Computed values

## barium mercury lead selenide BaHgPbSe₃ (P6̄, No. 174)
HSE06+D3(BJ) results
computed band gap E_g: 1.5 eV

## barium titanium lead oxide Ba₂TiPbO₆ (Fm3̄m, No. 225)
revPBE results
volume: 15 Å^3/atom

## tungsten molybdenum sulfide W₃MoS₈ (Imm2, No. 44), under biaxial strain of +2.25% in the (010) plane
PBE+D3(BJ) results
hole effective mass (harmonic mean over directions): 0.599 m_e
strain-induced change in total energy: 15.23 meV atom⁻¹
avg. in-plane stress (+ = tension): 6.170 GPa

## lead hafnium tin oxide Pb₂HfSnO₆ (P4/mmm, No. 123)
TPSS results
computed lowest direct bandgap: 2.530 eV

## VMn2P12 (C2/c)
DFT (PBE) results
volume: 15 Å^3/atom

## NbTaAlYO₈ (P2, No. 3), same cell size and shape as YScTaNbO₈
HSEsol results
computed lowest direct bandgap: 4.871 eV

## ZnLaSrSbO₆ (F4̄3m, No. 216)
DFT (PBE) results
formation energy from the elements: -2.2 eV atom⁻¹

## hexagonal CdTe, under biaxial strain of -2% in the (0001) plane
DFT-LDA results
volume: 33 Å^3/atom
measured: unstrained CdTe (F-43m): volume = 34.01 Å³/atom (diffraction)

## Sr₆Li₂SbAsO₁₂ (R3̄, No. 148), under biaxial strain of -0.8% in the (112̄0) plane
HSE06@PBE results
computed band gap E_g: 5.0 eV

## LaOCl (P4/nmm, No. 129)
r2SCAN meta-GGA results
computed band gap E_g: 4.5 eV

## hafnium zirconium oxide Hf₃ZrO₈ (P4̄2m, No. 111)
DFT (PBEsol) results
cell length a: 5.035 Å
cell length c: 5.156 Å
density: 9.587 g/cc
mean nearest-neighbour distance: 2.050 Å
distance from hafnium to the closest atom in its first coordination shell: 2.039 Å
maximum first-shell Hf–neighbour separation r_max: 2.054 Å

## zirconium molybdenum oxide ZrMo₂O₈ (P3̄m1, No. 164), under biaxial strain of +1.5% in the (0001) plane
HSE06@PBE results
computed lowest direct bandgap: 4.935 eV

## La₂SSe₂ (P6̄m2, No. 187), under biaxial strain of +2.4% in the (101̄0) plane
PET-MAD-S 1.6+D3(BJ) (machine-learned potential) results
volume: 35 Å^3/atom

## In₂SeS, two-dimensional structure
CHGNet 0.3.0 (machine-learned potential) results
remark: without LO-TO splitting
top zone-centre optical mode: 214 cm-1

## W2Hf3C5 (I-4m2)
r2SCAN meta-GGA results
density: 11.06 g/cc
mean nearest-neighbour distance: 2.083 Å
cell length a: 3.408 Å
cell length c: 24.89 Å
average distance from the Hf site to its 4 nearest neighbors: 2.162 Å

## LiLaIn₆ intermetallic (P4/mmm, No. 123), uniaxial strain ε = +1% along [110]
DFT (PBEsol) results
remark: doubtful: the k-mesh, or the interpolation on it, may be too coarse
strain-induced change in total energy: 0.086 meV atom⁻¹
axial stress under uniaxial loading (tensile positive): 0.315 GPa

## cesium tin lead chloride Cs₂SnPbCl₆ (P4/mmm, No. 123)
DFT (PBE) results
volume: 36 Å^3/atom

## tungsten tin sulfide WSnS₄ (P6̄m2, No. 187), under biaxial strain of +2.4% in the (0001) plane
PBE+D3(BJ) results
computed band gap E_g: 0.0 eV

## Al₂In₄N₃As₃ (Cm, No. 8), same cell size and shape as In₄Al₂N₃P₃
DFT (PBE) results
electronic density of states near the Fermi level (within about 0.4 eV): 0.164 states/eV per atom

## V₃Ta₂CN₄ (Amm2, No. 38)
PET-OMat-S (machine-learned potential) results
Voigt–Reuss–Hill shear modulus: 224.7 GPa
Young's modulus E in the Hill approximation: 549.8 GPa
Poisson's ratio ν_H in the Hill approximation: 0.223
longitudinal wave velocity of the polycrystalline aggregate: 7.957 km/s
transverse elastic wave velocity in the polycrystal: 4.750 km/s
Debye temperature from elastic constants: 733.5 K

## NbAg (P4/mmm), +3% biaxial strain in the (001) plane
DFT (PBEsol) results
volume: 17 Å^3/atom

## Fe₆CuNi intermetallic (P4/mmm, No. 123)
DFT (PBE) results
density: 8.107 g/cc
mean nearest-neighbour distance: 2.474 Å
cell length a: 3.979 Å
cell length c: 5.917 Å
average distance from the Cu site to its 14 nearest neighbors: 2.649 Å

## tantalum rhodium selenide TaRhSe₄, two-dimensional structure
DFT (PBE) results
conduction band minimum below the vacuum level: 4.9 eV

## CdI2-type SnSe₂, uniaxial strain ε = +1.5% along [11̄00]
B3PW91 results
computed band gap E_g: 1.2 eV
measured: unstrained SnSe2 (P-3m1): band gap = 1.02 eV